crystal  symmetry  case  observed  method  remark  result
NaNbWO6  P-421m  +1% biaxial strain in the (001) plane  -  DD-RSH-CAM  -  calculated minimum direct band gap 4.968 eV
Al₂Ti₂O₇  #15  uniaxial strain ∥ [001]: +1.5%  -  GGA-PBEsol  -  mh* (harmonic average over directions) 2.345 m₀; strain-induced change in total energy 0.902 meV/atom; uniaxial tensile stress (negative in compression) 1.505 GPa
AuGaSeTe  #160  -  -  HSE06+D3(BJ)  doubtful: it relaxed to a cell whose proportions differ from the given one's by over 8%  D(E) averaged from about 0.2 eV below to about 0.2 eV above EF 0.443 states/eV per atom
SrCaFeN₂  #12  -  -  PBEsol+DMFT  -  largest long-lived d-shell local moment in the paramagnetic state 3.091 μ_B; max. d-shell μ_inst 3.261 μ_B
Zr₄AuAsO₂  #187  -  -  LAK  -  D(E) averaged from about 0.2 eV below to about 0.2 eV above EF 0.439 states/eV per atom
RbMnSb  #129  -  ordered moment = 4.22 μB (powder, for Mn, 9.9 K, neutron diffraction)  rMS-RPBEl  not the ground state  D(E) averaged from about 0.2 eV below to about 0.2 eV above EF 0.411 states/eV per atom; spin polarization near the Fermi level -68.72 %; maximum atom-resolved spin moment 4.352 μ_B
Sr₂CdSeO₆  #225  in the Ba₂CdSeO₆ lattice  -  HSE  -  compression modulus 99 GPa
SnPt₃S₄Se₄  #156  at 1 GPa  -  r2SCAN+D3(BJ)  -  average volume per atom 20.4 A^3/atom
Pb₂SnTiO₆  #123  -  -  rSCAN  -  mh* (harmonic average over directions) 0.508 m₀
Fe₆BSi₂  #189  -  -  HSE  -  calculated band gap 0.00 eV
Al₅PAs₃Sb  #44  -  -  MS-PBEl  doubtful  average electron effective mass 0.37 m₀
PdS₂Br₆  #2  at 4 GPa  -  TASK  doubtful  mh* (harmonic average over directions) 0.635 m₀